First-principles data

GGA-PBEsol predicts that CaBe2Ge2-type SrPd2Sb2 (using the LaPd2Sb2 cell parameters) has a computed electronic band gap of 0.00 eV. When unstrained SrPd2Sb2 (CaBe2Ge2 type, P4/nmm) is measured, the band gap is 0 eV (a metal, no gap).
GGA-PBEsol predicts that Fe5PtNi4 (P4/mmm) (+5.4% shear strain between [100] and [001]) has a computed electronic band gap of 0.00 eV.
LDA gives In5GaN6 (P31m, trigonal) (remark: doubtful: the gap is so narrow that the bands may be crossed or inverted) a computed electronic band gap of 0.09 eV.
PBE+D3(BJ) gives In6PAs5 (P3m1, trigonal) a computed electronic band gap of 0.00 eV.
HSE06@PBE gives ilmenite-type CdSnO3 a computed electronic band gap of 2.68 eV. Experiment gives it a band gap of 3.07 eV (ilmenite).
WC gives GeSiO4 (I41md, tetragonal) a computed electronic band gap of 2.82 eV.
GGA-PBEsol predicts that In3GaAlN5 (R3m, rhombohedral) has a computed electronic band gap of 0.22 eV.
r²SCAN predicts that α-GeTe (R3m) has a computed electronic band gap of 0.73 eV. Experimentally, it has a band gap of 0.6 eV (distorted rock salt).
GGA-PBEsol gives MoB4 (Immm, orthorhombic) (+2% (001) biaxial strain, out-of-plane dimension fixed) a computed electronic band gap of 0.00 eV.
PBE+D3(BJ) predicts that Sn4S7Se (Pm, monoclinic) (-1.5% [100] uniaxial strain) has a computed electronic band gap of 0.80 eV.
LAK gives Sn2SSe (R-3m) (-0.5% biaxial strain in the (11-20) plane) (remark: doubtful: so small a gap may close between the k-points) a computed electronic band gap of 0.07 eV.
HSE06@PBE gives an ultrathin sheet of SnSSe (biaxially strained in plane by +2%) a computed electronic band gap of 1.62 eV.
r2SCAN+rVV10 predicts that beta-GaAlO3 (C2/m, monoclinic) has a computed electronic band gap of 3.59 eV. In the lab, GaAlO3 (alloy, R-3c) shows a band gap of 6.45 eV (film, XPS energy-loss onset).
PBE0 gives cubic ZrO2 (Fm-3m, cubic) (under an applied pressure of 3 GPa) a computed electronic band gap of 5.78 eV. Experiment gives ZrO2 (cubic, Fm-3m) at ambient pressure a band gap of 6.1 eV (direct).
GGA-PBEsol gives Al2PAs (P3m1, trigonal) a computed electronic band gap of 1.62 eV.
HSE06@PBE gives BaSnN2C2S2Cl2 (Pm, monoclinic) (+1.6% (001) biaxial strain, out-of-plane dimension fixed) (remark: doubtful: the step to a band edge, which was taken from another method's bands, may not hold here) a computed electronic band gap of 3.46 eV.
GGA-PBEsol predicts that Lu3NiGa5 (P-62m, hexagonal) (+0.5% [0001] uniaxial strain) has a computed electronic band gap of 0.00 eV.
r²SCAN gives Au4NBr (I-4m2, tetragonal) a computed electronic band gap of 0.00 eV.
rev-vdW-DF2 predicts that C (Fd-3m, cubic) has a computed electronic band gap of 4.18 eV. Measurements on it find a band gap of 5.5 eV (diamond, 300 K).
revPBE gives Ta4MoC5 (R-3m, rhombohedral) a computed electronic band gap of 0.00 eV.
HSE06@PBE gives HfGeSi2O8 (Pmmm) (+3.6% uniaxial strain along [100], other dimensions held) a computed electronic band gap of 3.22 eV.
GW (G0W0 from PBE) predicts that NaNbS3 (R3c, rhombohedral) has a computed electronic band gap of 1.36 eV.
GGA-PBEsol gives LiIn7 (P-6m2) (on the lattice of LiMg7) a computed electronic band gap of 0.00 eV.
GGA-PBEsol gives Li2Cu2NCl (Immm, orthorhombic) (under biaxial strain of +1.5% in the (010) plane) a computed electronic band gap of 1.72 eV.
LDA gives rhombohedral Bi (R-3m) (+1.5% shear strain between [1-100] and [0001]) a computed electronic band gap of 0.00 eV. In experiments on unstrained Bi (R-3m), the smallest direct gap is 0.01 eV (semimetal, gap at L point, approximate).
SCAN predicts that pyrochlore-type La2Zr2O7 (-1.6% [001] uniaxial strain) has a computed electronic band gap of 4.31 eV.
HSEsol gives NaSb (Fm-3m) a computed electronic band gap of 0.00 eV. Experiment gives NaSb (P21/c) a band gap of 0.82 eV.
HSE06 predicts that fluorite CeO2 has a computed electronic band gap of 3.71 eV. Measurements on CeO2 (Fm-3m) find a band gap of 3.2 eV (approximate value).
GGA-PBEsol predicts that Sn5Ge3 (Cm, monoclinic) (using the Sn5Si3 cell parameters) has a computed electronic band gap of 0.00 eV.
LDA predicts that Fe2CoPd (Pmmm, orthorhombic) has a computed electronic band gap of 0.00 eV.
r²SCAN predicts that Y3ScCu4 (Im-3m, cubic) (under biaxial strain of +3% in the (001) plane) has a computed electronic band gap of 0.00 eV.
GGA-PBE predicts that cubic BaNbO3 (+1.5% [110] uniaxial strain) has a computed electronic band gap of 0.00 eV.